{"formula": "CuC2H4SI", "sg": "P4/n", "xc": "r²SCAN+rVV10", "atomic volume [Å3/atom]": 13.9}
{"formula": "ZnGaAsS", "sg": "R3m, No. 160", "case": "point defect Ni_Ga", "xc": "the study of a defect (r²SCAN, against HSE06's band edges)", "defect formation energy at mid-gap under the most favorable growth conditions [eV]": 1.04}
{"formula": "RbCu2TaTe4", "sg": "Ama2, No. 40", "xc": "r²SCAN+rVV10", "ε_static (point-charge screening)": 9.5}
{"formula": "zinc-blende GaP", "sg": "F-43m", "case": "(110) surface, sites: 1", "xc": "the study of adsorption in the RPA (on RPBE's orbitals and r²SCAN's structures)", "RPA adsorption energy of CO [eV]": -0.24}
{"formula": "Sb3Se4", "sg": "R-3m, No. 166", "xc": "r²SCAN+rVV10", "atomic volume [Å3/atom]": 27.1}
{"formula": "Co2FeSi", "sg": "Fm-3m, No. 225", "case": "(1 1 0) slab", "xc": "r²SCAN", "r2SCAN-calculated hydrogen adsorption energy ΔE_H [eV]": -0.76, "r2SCAN-calculated nitrogen adsorption energy ΔE_N [eV]": -0.40, "E_ads(H) − E_ads(N) (r2SCAN) [eV]": -0.37}
{"formula": "NbGe", "sg": "P213", "xc": "r²SCAN", "atomic volume [Å3/atom]": 16.9}
{"formula": "Bi3SiS6", "sg": "P-1, No. 2", "xc": "r²SCAN+rVV10", "K0 [GPa]": 35}
{"formula": "Sc4CoRu3", "sg": "I4/mmm, No. 139", "case": "(1 0 0) slab", "xc": "r²SCAN", "remark": "on (100), O next to Ru and Sc, H to Co, Ru and Sc", "r2SCAN dissociative adsorption energy of H2O (adjacent fragments) [eV]": -3.18}
{"formula": "Cd4TeSe2S", "sg": "I-42m, No. 121", "xc": "r²SCAN+rVV10", "shear modulus G [GPa]": 15, "modulus of elasticity [GPa]": 40}
{"formula": "BiMgSe2I", "sg": "C2/m, No. 12", "case": "(1 0 1) slab", "xc": "r²SCAN", "specific surface energy [J/m^2]": 0.19}
{"formula": "Mg4Rh7As6", "sg": "Im-3m, No. 229", "xc": "r²SCAN", "magnetic moment [Bohr magnetons per atom]": 0.00}
{"formula": "Sr2SeS", "sg": "R-3m, No. 166", "xc": "the study of doping limits (r²SCAN+rVV10, against HSE06's band edges)", "n-type Fermi-level limit below EC [eV]": -1.45, "VBM-referenced Fermi energy at the hole-doping limit [eV]": -0.46}
{"formula": "Pt6CuSn", "sg": "Fm-3m, No. 225", "xc": "r²SCAN", "ΔHf [eV per atom]": -0.24}
{"formula": "Y2MgTe4", "sg": "Imma, No. 74", "xc": "derived from HSE06, and from the study of doping limits (r²SCAN+rVV10, against HSE06's band edges)", "doping-limit window width [eV]": 0.98}
{"formula": "Sc8Ni2Ru", "sg": "C2/m, No. 12", "case": "(1 1 -1) slab, no spin", "xc": "r²SCAN", "electron work function [eV]": 2.78}
{"formula": "Bi3CuGe6O18", "sg": "P1, No. 1", "xc": "r²SCANh", "atomic volume [Å3/atom]": 14.7}
{"formula": "Ni2BiS", "sg": "I4/mmm, No. 139", "xc": "r²SCAN+rVV10", "mass density [g/cm^3]": 8.93, "energy relative to competing phases [meV/atom]": 91, "crystal binding energy relative to isolated atoms [eV per atom]": 4.07, "density of states at the Fermi level [per eV per atom]": 0.26}
{"formula": "TiWNi6", "sg": "P4/mmm", "xc": "r²SCAN", "shear modulus G [GPa]": 105, "modulus of elasticity [GPa]": 276}
{"formula": "monoclinic germanium arsenide", "xc": "optB86b-vdW", "mass density [g/cm^3]": 5.23, "energy relative to competing phases [meV/atom]": -10, "measured": "density 5.37 g/cm³ (SiAs type, directly measured density)"}
{"formula": "ScAg2Ga", "sg": "Fm-3m, No. 225", "xc": "r²SCAN", "mass density [g/cm^3]": 7.82, "energy relative to competing phases [meV/atom]": 69, "crystal binding energy relative to isolated atoms [eV per atom]": 3.44, "density of states at the Fermi level [per eV per atom]": 0.35}
{"formula": "cristobalite silicon dioxide", "sg": "P41212, No. 92", "xc": "r²SCAN+rVV10", "mass density [g/cm^3]": 2.47, "energy relative to competing phases [meV/atom]": 16, "crystal binding energy relative to isolated atoms [eV per atom]": 6.54, "measured": "density 2.26 g/cm³ (cristobalite, X-ray density, phase in fly ash sintered at 1200 C, X-ray diffraction), cohesive energy 6.377 eV per atom (α-cristobalite, 0 K)"}
{"formula": "RbB3O5", "sg": "P212121", "xc": "r²SCAN", "K0 [GPa]": 28}
{"formula": "Ti6AuZn", "sg": "Pm-3", "xc": "r²SCAN", "atomic volume [Å3/atom]": 16.3}
{"formula": "Co3O2F4", "sg": "P21/c, No. 14", "xc": "r²SCAN+rVV10", "max. atomic moment [μ_B]": 2.64, "Js [T]": 0.00, "ferromagnetic stabilization energy relative to the lowest competing magnetic order [meV per magnetic atom]": -226}
{"formula": "copper vanadium telluride", "sg": "P-43m, No. 215", "xc": "HSE", "calculated direct band gap [eV]": 1.40, "mass density [g/cm^3]": 5.85, "energy relative to competing phases [meV/atom]": 57}
{"formula": "CaCuZnGe2", "sg": "I-4m2", "xc": "r²SCAN", "mass density [g/cm^3]": 5.79, "energy relative to competing phases [meV/atom]": -14, "crystal binding energy relative to isolated atoms [eV per atom]": 3.46, "density of states at the Fermi level [per eV per atom]": 0.19}
{"formula": "FeCoGa", "sg": "P-3m1", "xc": "r²SCAN", "atomic volume [Å3/atom]": 12.0}
{"formula": "Li2TiN2", "sg": "P-3m1, No. 164", "xc": "r²SCAN", "mass density [g/cm^3]": 3.41, "energy relative to competing phases [meV/atom]": 23, "crystal binding energy relative to isolated atoms [eV per atom]": 4.71}
{"formula": "polar orthorhombic hafnium dioxide", "sg": "Pca21, No. 29", "xc": "r²SCAN", "atomic volume [Å3/atom]": 11.1, "measured": "HfO2 (P21/c): volume 11.53 Å³/atom (diffraction)"}
{"formula": "La3SnC", "sg": "Pm-3m, No. 221", "case": "(1 0 0) slab", "xc": "r²SCAN+rVV10", "specific surface energy [J/m^2]": 0.91}
{"formula": "Cu23MnO24", "sg": "P-1", "xc": "r²SCAN+U", "K0 [GPa]": 131}